Calculated properties

SrC2 [P42/mnm]; r2SCAN+rVV10; volume 20.3 Å³ per atom [observed: SrC2 (I4/mmm): volume 19.09 Å³/atom (diffraction)]